Crystal  Symmetry  System  observed  Theory  Remark  Result
HfCrNbN₃  I4mm, No. 107  -  -  GGA-PBE  -  theoretical density 9.441 g/cm³; mean nearest-neighbour distance 2.086 angstrom; unit cell dimension a 3.121 angstrom; c-axis lattice parameter 13.20 angstrom; mean bond length between the Cr site and its 6 nearest neighbours 2.201 angstrom
HfZrO4  I41/a  -  -  PBE0@PBE  -  calculated lowest direct band-gap energy E_dir 7.055 eV
SnSeTe  -  2D sheet  -  GGA-PBE  doubtful  workfunction 5.00 eV
KCNSe  Pbcm, No. 57  -  KCNSe (P21/c): density 2.347 g/cm³  r²SCAN  -  theoretical density 2.647 g/cm³; mean nearest-neighbour distance 1.778 angstrom; unit cell dimension a 6.895 angstrom; lattice parameter b 6.822 angstrom; c-axis lattice parameter 7.688 angstrom; Se-site bond distance averaged over the first neighbor shell 1.784 angstrom
anti-CdCl2-type Cs₂O  R3̄m, No. 166  -  -  r²SCAN  -  electron effective mass 0.38 m₀
Ta₂WN₃  R32, No. 155  -  -  DFT-LDA  -  lowest Γ-point phonon frequency excluding acoustic modes (imaginary reported as negative) 178.4 cm^-1
MgAgCu  Imma, No. 74  -  -  PET-MAD-S 1.6 (machine-learned potential)  -  Hill shear modulus 38.69 GPa; E_VRH 100.5 GPa; VRH Poisson's ratio 0.299; vL (polycrystal) 4.544 km/s; transverse sound velocity vt of the polycrystalline aggregate 2.431 km/s; θD^el 317.2 K
Sb₂Te₃  R3̄m, No. 166  -3% (0001) biaxial strain  -  PBE+D3(BJ)  -  out-of-plane strain ε⊥ for the (0001) orientation 3.217 %
shandite-type Ni3Pb2Se2  R-3m  -0.75% biaxial strain in the (10-10) plane  -  MACE-MPA-0 (machine-learned potential)  -  strain energy 0.498 meV atom⁻¹; mean biaxial stress (tension positive) -0.553 GPa
beta-Sn₃N₄  P6₃/m, No. 176  +3% (0001) biaxial strain  -  r²SCAN+D3(BJ)  -  strain energy 21.87 meV atom⁻¹; mean biaxial stress (tension positive) 6.980 GPa
Ba₂AlTaO₆  P4/mmm, No. 123  -  -  vdW-DF-C09  -  hole eff. mass (directional harmonic avg.) 1.354 m₀
W₃SnS₄Se₄  Pmm2, No. 25  -  -  GFN1-xTB (tight binding)  doubtful: it relaxed to a cell whose proportions differ from the given one's by over 8%  lowest Γ-point phonon frequency excluding acoustic modes (imaginary reported as negative) 18.88 cm^-1
SnO₂  C2/m, No. 12  -  SnO2 (P42/mnm): volume 11.92 Å³/atom (diffraction)  MACE-MPA-0 (machine-learned potential)  -  V/N 14.5 Å³ per atom
BaCoAgIn₂  I4mm, No. 107  -  -  LAK  doubtful: it includes the strain energy of another functional's geometry  E_f 0.02 eV atom⁻¹
MgNi₃B₂  P6₄22, No. 181  -  -  GGA-PBE  -  E_f -0.39 eV atom⁻¹
Bi2Os2O7  Fd-3m  +1.5% biaxial strain in the (001) plane  -  r²SCAN  -  theoretical density 10.66 g/cm³; mean nearest-neighbour distance 2.078 angstrom; distance from osmium to the furthest atom in its first coordination sphere 2.020 angstrom; out-of-plane strain ε⊥ for the (001) orientation -1.377 %